Simulation summary

[RS-DDH] TeOSe (P21/m), neutral O vacancy, 24-atom cell: calculated widest gap near the Fermi level = 1.371 eV, calculated gap between filled and empty levels = 1.371 eV
[M06-2X] tetragonal YBiV2O8 (yttrium bismuth vanadium oxide) (I-4m2): calculated widest gap near the Fermi level = 7.328 eV, calculated gap between filled and empty levels = 7.328 eV [experimental value: Bi0.5Y0.5VO4 (alloy, I41/amd): band gap 2.7 eV (diffuse reflectance onset)]
[DSH] cubic dimagnesium carbide (Fm-3m), Sn substituting for Mg (SnMg), sublattice concentration 1/32: calculated widest gap near the Fermi level = 1.203 eV, calculated gap between filled and empty levels = 0.000 eV
[HISS] rhombohedral BFO, P substituting for Fe (PFe), sublattice concentration 1/6 (remark: doubtful): calculated widest gap near the Fermi level = 3.262 eV
[HSEsol] MgZn3Se3Te (P3m1), Bi substituting for Te, 1 in 4 (remark: doubtful): calculated widest gap near the Fermi level = 0.448 eV, net spin moment of the cell = 0.000 μB, largest spin moment on one atom = 0.000 μB
[GW (G₀W₀@r2SCAN)] monoclinic Bi2MnMgS4Br2 (C2/m), neutral Br-on-S antisite (BrS) (3-fold site), 30 atoms/cell (remark: not the ground state): calculated widest gap near the Fermi level = 1.054 eV, calculated gap between filled and empty levels = 0.763 eV
[HSE06] rhombohedral Hg2Cd2SSe3 (R3m): calculated widest gap near the Fermi level = 0.488 eV, calculated gap between filled and empty levels = 0.488 eV
[HSE06] monoclinic In2Ag2SSe3 (C2), Cl substituting for S (ClS), sublattice concentration 1/4: calculated widest gap near the Fermi level = 0.974 eV, calculated gap between filled and empty levels = 0.000 eV
[r2SCAN+D3(BJ)-ATM] ZrSn3S4Se4 (C2/m): calculated widest gap near the Fermi level = 0.327 eV, calculated gap between filled and empty levels = 0.327 eV
[DD-RSH-CAM] ilmenite-type VCuO3 (R-3), Ir substituting for Cu (Ir_Cu), sublattice concentration 1/8 (remark: doubtful: the cells may be in different spin or electronic states, so their differences needn't come from the stated change): calculated widest gap near the Fermi level = 1.977 eV, calculated gap between filled and empty levels = 1.977 eV
[r2SCAN+D3(BJ)] monoclinic Cs2GeSe3 (C2/m), Sb substituting for Se (SbSe) (site 1 of 3), sublattice concentration 1/18: calculated widest gap near the Fermi level = 0.989 eV, calculated gap between filled and empty levels = 0.989 eV
[PBE0+SOC] triclinic Pb3CdSn2S6 (lead cadmium tin sulfide) (P-1), neutral S monovacancy (VS) (next to 4 Pb and 2 Sn), 36 atoms/cell (remark: doubtful: differences from other cells or methods may come from unequal k-meshes, smearings or other settings): calculated widest gap near the Fermi level = 0.758 eV, calculated gap between filled and empty levels = 0.758 eV
[r2SCAN+SOC] tetragonal ordered Ge0.125Si0.875 (P-4m2), Bi substituting for Ge (BiGe), sublattice concentration 1/4: calculated widest gap near the Fermi level = 0.302 eV, calculated gap between filled and empty levels = 0.000 eV
[HSE06+D3(BJ)] orthorhombic TeOF2 (Pca21): calculated widest gap near the Fermi level = 4.729 eV, calculated gap between filled and empty levels = 4.729 eV
[r2SCAN+D4] monoclinic O2I (P21/c), neutral O monovacancy (VO) (site 4 of 4), 24 atoms/cell: calculated widest gap near the Fermi level = 1.670 eV, calculated gap between filled and empty levels = 1.670 eV
[PBEsol] TeSe2, P substituting for Se (PSe) in a sheet, sublattice concentration 1/24: calculated widest gap near the Fermi level = 1.329 eV, calculated gap between filled and empty levels = 0.000 eV